At the r2SCAN, for the best-conducting or the mean polarisation level, MnAl2 in I4/mmm, tetragonal (remark: above a zero of ε1 at 1.76 eV that is too damped to count) shows an energy of the lowest plasmon for the best-conducting or the mean polarisation of 18.04 eV.
At the the Boltzmann equation for a metal (on r2SCAN's electron-phonon coupling, with PBEsol's spin-orbit correction) level, Hf2ZrC2 in R-3m, rhombohedral shows a mean free path of electrons at 300 K in r2SCAN, with any correction for spin-orbit coupling of 7.3 nm, a phonon-limited resistivity at 300 K in r2SCAN, with any correction for spin-orbit coupling of 27.62 μΩ cm, a resistivity at 300 K of a square wire 8 nm wide in r2SCAN, with any correction for spin-orbit coupling of 41.7 μΩ cm, a Drude lifetime of the electrons at 300 K in r2SCAN, with any correction for spin-orbit coupling of 14.1 fs, a ratio of the highest to the lowest resistivity by direction of 1.47 and a phonon-limited resistivity at 300 K along the best direction of 24.69 μΩ cm.
According to RPBE, Co2Al2Si in P-3m1, trigonal (compare: elements) has a band gap in RPBE of 0.00 eV.
At the r²SCAN level, Sc2Ge2O7 in Fd-3m shows a magnetic moment of 0.00 μB per atom.
According to r2SCAN+rVV10, Ba3Sn2 in I4/mmm, tetragonal has a magnetic moment of 0.17 μB per atom.
According to AMSET without the carriers' screening of phonons (r2SCAN's bands fitted to HSE06's, with spin-orbit coupling), K2HgSnSe4 in I-42m has a mobility of holes at 600 K by AMSET of 2 cm²/(V s), a peak power factor with holes at 600 K by AMSET of 3.3 μW/(cm K²), a Seebeck coefficient with 10¹⁹ holes per cm³ at 600 K by AMSET of 484 μV/K, a peak figure of merit with holes at 600 K for an assumed lattice of 0.18, a mobility of holes at 600 K by AMSET along the second-best axis of 2 cm²/(V s) and a rate at which polar phonons scatter holes in the pure crystal at 600 K of 484.6 per ps.
According to HSE, BaAlBO4 in R3, rhombohedral has a computed band gap of 6.05 eV.
At the r²SCAN level, Ba3Nb2O7(001) in I4/mmm, tetragonal shows a work function of 1.96 eV.
At the AMSET without the carriers' screening of phonons (r2SCAN's bands fitted to HSE06's, with spin-orbit coupling) level, Zn2SnGeP4 in I-4, tetragonal shows a share of polar phonons in the pure crystal's scattering of holes at 600 K of 85 %, a ratio of the best axis's peak power factor with holes at 600 K by AMSET to the worst axis's at that doping of 1.0, a peak power factor with holes at 600 K by AMSET along the best axis of 57.0 μW/(cm K²), a conductivity with 10¹⁹ holes per cm³ at 600 K by AMSET of 90 S/cm and a mobility with 10¹⁹ holes per cm³ at 600 K by AMSET of 56 cm²/(V s).
According to r²SCAN, PrCoGe3 in I4mm, tetragonal has a volume of 18.3 Å³ per atom.
At the ensemble Monte Carlo (on r2SCAN's valleys corrected by HSE06) level, SrAs2O6 in P-31m, trigonal shows a maximum drift velocity of electrons of 1.82 10⁷ cm/s, a field at which electrons reach 90% of their maximum velocity of 540 kV/cm, an electron mobility along the field by Monte Carlo of 100 cm²/(V s), a mean energy of electrons at 300 kV/cm of 0.079 eV, a mean velocity of electrons over their first 50 nm at 300 kV/cm of 1.276 10⁷ cm/s and a drift velocity of electrons at 300 kV/cm of 1.30 10⁷ cm/s.
According to HSE, Sb2TeSe2 in R3m has a computed band gap of 0.64 eV.
At the HSE06, on the structure from r2SCANh, of the electrons alone, at long wavelengths level, Sc3Ga5O12 in Ia-3d shows a refractive index in HSE06 of 1.973 and a birefringence in HSE06 of 0.000.
At the r2SCAN+rVV10 level, Ba5In4Te4S7 in Imm2, orthorhombic shows a shear modulus of 17 GPa and a Young's modulus of 44 GPa.
At the r2SCAN+rVV10 level, Cu3In2GaSe6 in C2, monoclinic shows a lattice thermal conductivity in its best direction at 300 K by the Boltzmann equation in r2SCAN of 6.08 W/(m K).
According to r²SCAN, ZrRh6Ge4 in P-6m2, hexagonal has a formation energy of -0.67 eV per atom.
According to r²SCAN, the (001) surface of BiInTa2O8 in P-1 has a surface energy of 0.77 J/m².
According to Boltzmann equation in r2SCAN, with Cd's mass set to 200.6, Cd2SnSiP4 in I-4, tetragonal (temperature: 300, mass of: Cd, mass: 200.6) has a mean lattice thermal conductivity at 300 K by the Boltzmann equation in r2SCAN, with one element's mass changed of 9.37 W/(m K), a lattice thermal conductivity in its best direction at 300 K by the Boltzmann equation in r2SCAN, with one element's mass changed of 9.82 W/(m K), a lattice thermal conductivity in its worst direction at 300 K by the Boltzmann equation in r2SCAN, with one element's mass changed of 8.49 W/(m K), a ratio of the best direction's lattice thermal conductivity to the worst's at 300 K by the Boltzmann equation in r2SCAN, with one element's mass changed of 1.16, a mean lattice thermal conductivity with one isotope of each element at 300 K by the Boltzmann equation in r2SCAN, with one element's mass changed of 9.70 W/(m K) and a mean width of the phonons, as a share of their frequency, at 300 K by the Boltzmann equation in r2SCAN, with one element's mass changed of 0.77 %.
At the HSE level, Ba2ThS6 in P42/nmc, tetragonal shows a computed band gap of 2.28 eV. Measurements on it find a band gap of 2.46 eV (optical measurement).
According to GGA-PBEsol, SrCu9Zn2 in I41/amd has a shear modulus of 43 GPa and a Young's modulus of 115 GPa.
According to r2SCAN0, Ca2GeO4 in Cmc21, orthorhombic has a magnetic moment of 0.00 μB per atom.
According to r2SCAN+DMFT at 600 K with no U on the anions, paramagnetic, at long wavelengths, PdAs2O6 in P-31m, trigonal has a long-wave refractive index by DMFT of 2.22.
According to HSE, AgCuGa2Se4 in I-4 has a computed least direct gap of 1.31 eV and a computed band gap with spin-orbit coupling of 1.25 eV.
At the r²SCAN level, pyrite-type CuS2 shows a magnetic moment of 0.00 μB per atom.